Simulation summary

Task: estimate the vdW-DF-cx result for TlSe-type In$_{0.5}$Ga$_{0.5}$Se (+2.4% (001) biaxial strain).
Answer: calculated VBM–CBM gap 0.0 eV

Q: What does TPSS give for Sr2BiSbO4BrCl in Pm (at 2 GPa)?
A: The calculated VBM–CBM gap is 3.6 eV.

Experimentally, unstrained ZrTe5 (orthorhombic Cmcm) has a band gap of 0.01 eV (single crystal, 2 K, magneto-optical transmission).
Q: What does r2SCAN+rVV10 give for ZrTe$_5$ in Cmcm (uniaxial strain ∥ [001]: +0.75%)?
A: The calculated VBM–CBM gap is 0.0 eV.

Task: estimate the DD-RSH-CAM result for Sc2TaVO8 in Amm2.
Answer: calculated VBM–CBM gap 6.4 eV

Task: estimate the r²SCAN result for TaCoNi2Si5 in Imm2.
Answer: calculated VBM–CBM gap 0.0 eV

Task: estimate the HSE result for CSe$_2$ in P4$_2$/mnm.
Answer: calculated VBM–CBM gap 3.1 eV

Q: What does HSE give for BaPbCu2Se2F2 in P4mm?
A: The calculated VBM–CBM gap is 2.0 eV.

Q: What does HISS give for Sn$_2$O in P4$_2$/mnm?
A: The calculated VBM–CBM gap is 0.0 eV.

Task: estimate the HSEsol result for a nanosheet of ScGeBiTe$_4$ (in-plane ε$_{xx}$ = ε$_{yy}$ = +3%).
Answer: calculated VBM–CBM gap 1.1 eV

Task: estimate the HSE result for Nb$_3$Mo$_{13}$ in Amm2 (under 5 GPa).
Answer: calculated VBM–CBM gap 0.0 eV

Q: What does HSE give for Ti2MoPd in P4/mmm?
A: The calculated VBM–CBM gap is 0.0 eV.

Q: What does WC give for CuPbSiP$_3$ in Cm?
A: The calculated VBM–CBM gap is 0.0 eV.